Calculated properties

compound & space group & system & method & remark & result & expt. \\
\hline
Ti$_3$B$_2$Si & P6$_3$/mmc & - & GGA-PBEsol & - & volume 12.9 Å³/atom & - \\
FePtNi$_6$ & P4/mmm & +2% uniaxial strain along [110] & GGA-PBE & - & lattice constant a 3.645 Å; lattice constant c 7.085 Å; density 10.64 g/cm³; mean distance to the nearest neighbour 2.504 Å; shortest distance from Fe to its first shell of neighbours 2.488 Å; longest distance from Fe to its first shell of neighbours 2.603 Å & - \\
Ba2LaTi3O8 & P4/mmm & - & MACE-MPA-0 (machine-learned potential) & without LO-TO splitting & highest zone-center phonon frequency 480 cm-1 & - \\
bcc Fe & Im-3m & +3% biaxial strain in the (001) plane, other dimensions held & revTPSS & - & net magnetic moment 2.27 μB/atom & unstrained Fe (bcc, Im-3m): saturation moment per atom 2.2 μB \\
Ca$_2$NCl & R$\bar{3}$m & -3% uniaxial strain along [0001] & GGA-PBEsol & - & lowest optical phonon at the zone centre (negative if imaginary) 146.3 cm⁻¹; mean electronic relative permittivity 4.820 & - \\
Y$_8$Fe$_5$C$_{12}$ & C2/m & - & GGA-PBE & - & largest spin moment on one atom 1.610 μB & - \\
Cr$_3$O & P$\bar{3}$1c & - & GGA-PBEsol & - & volume 9.9 Å³/atom & - \\
HfZrSnGeO$_8$ & Pm & - & GLLB-SC & - & calculated band gap 4.32 eV & - \\
AuAgSb & P4/nmm & on the lattice of AuCuSb & DFT-LDA & - & density of states within about 0.2 eV of the Fermi level 0.290 states/eV per atom & - \\
anticotunnite Cs$_2$Se & - & started as P21/c & HSE06@PBE & - & calculated smallest direct gap 2.766 eV & - \\
Mg$_2$SiO$_4$ & Fd$\bar{3}$m & - & PBE+D3(BJ) & - & volume 9.5 Å³/atom & volume 9.36 Å³/atom (diffraction) \\
antifluorite Rb$_2$Se & - & - & GW (G0W0 from LDA) & - & calculated band gap 3.10 eV & - \\
MgSnO$_2$ & P$\bar{6}$m2 & - & GGA-PBE & doubtful: the cell is unstable against strain in DFT & elastic constant C11 90.69 GPa; elastic constant C12 110.2 GPa; elastic constant C13 59.46 GPa; elastic constant C33 146.4 GPa; elastic constant C44 37.13 GPa & - \\
InAlPBi & Pm & - & DFT-LDA & - & mean distance from the Bi site to its 4 nearest neighbours 2.742 Å & - \\
GeSi$_2$O$_6$ & C222 & at 9 GPa & GGA-PBEsol & - & lattice constant a 5.033 Å; lattice constant b 8.602 Å; lattice constant c 5.640 Å; density 3.058 g/cm³; mean distance to the nearest neighbour 1.607 Å; shortest distance from Ge to its first shell of neighbours 1.713 Å & - \\
PbSrPt$_2$O$_6$ & P$\bar{6}$m2 & - & LAK & - & volume 14.6 Å³/atom & - \\
InAlBN$_3$ & P3m1 & - & GGA-PBE & - & hole mass (harmonic mean over directions) 0.570 m_e & - \\
Tl$_4$Cl$_3$Br & Pmmm & - & DFT-LDA & - & density 7.986 g/cm³; mean distance to the nearest neighbour 3.200 Å; lattice constant a 3.746 Å; lattice constant b 5.287 Å; lattice constant c 10.54 Å; mean distance from the Tl site to its first shell of neighbours 3.373 Å & - \\
ZrTiO4 & I41/amd & +1.5% biaxial strain in the (100) plane & rigid-ion Morse (force field) & - & volume 12.5 Å³/atom & - \\
Mg$_2$Cu$_2$S$_3$Se & P3m1 & - & SevenNet-l3i5 (machine-learned potential) & - & shear modulus (Hill average) 15.56 GPa; Young's modulus (Hill average) 43.01 GPa; elastic constant C11 82.95 GPa; elastic constant C12 50.38 GPa; elastic constant C13 45.50 GPa; elastic constant C33 98.17 GPa & - \\
ZrSi$_2$N$_4$ & Pm & on the lattice of GeSi2N4 & GGA-PBE & - & mean distance to the nearest neighbour 1.775 Å; mean distance from the Zr site to its 4 nearest neighbours 2.010 Å & - \\
ScAl$_3$N$_4$ & C2/m & - & GLLB-SC & - & hole mass (harmonic mean over directions) 0.580 m_e & - \\
Mn$_2$PBr & R3m & at 2 GPa & GGA-PBEsol & not the ground state & volume 18.1 Å³/atom & - \\
TaW$_2$N$_3$ & P$\bar{6}$m2 & +1% uniaxial strain along [0001] & GGA-PBEsol & - & mean transverse strain -0.258 % & - \\
VIrSi$_2$ & Pmc2$_1$ & - & GGA-PBEsol & - & formation energy -0.43 eV/atom & - \\
In6GaN7 & R3m & - & SevenNet-0 (machine-learned potential) & without LO-TO splitting & highest zone-center phonon frequency 571 cm-1 & - \\
CoNiSi$_2$ & P4/mmm & -2.4% biaxial strain in the (100) plane & PET-OMat-S (machine-learned potential) & - & energy relative to the unstrained cell 3.290 meV/atom; mean in-plane stress, positive in tension -1.823 GPa & - \\
Fe$_2$Pt$_3$Ni$_3$ & P$\bar{4}$m2 & - & EAM (force field) & - & lowest optical phonon at the zone centre (negative if imaginary) 87.27 cm⁻¹ & - \\
Hf2TaNbC4 & P4/mmm & - & GGA-PBEsol & - & calculated band gap 0.00 eV & - \\
B2 CsCl & - & - & DFT-LDA & without LO-TO splitting & highest zone-center phonon frequency 112 cm-1 & CsCl (Pm-3m): highest zone-centre phonon 101 cm⁻¹ (film, far-infrared transmission) \\
TaAl & P4/mmm & -1% uniaxial strain along [001] & rSCAN & - & volume 16.5 Å³/atom & - \\
MgZnO$_2$ & Cm & +3% uniaxial strain along [001] & GGA-PBE & - & lattice constant a 10.55 Å; lattice constant b 6.518 Å; lattice constant c 7.957 Å; density 4.083 g/cm³; mean distance to the nearest neighbour 1.995 Å; shortest distance from Zn to its first shell of neighbours 2.005 Å & - \\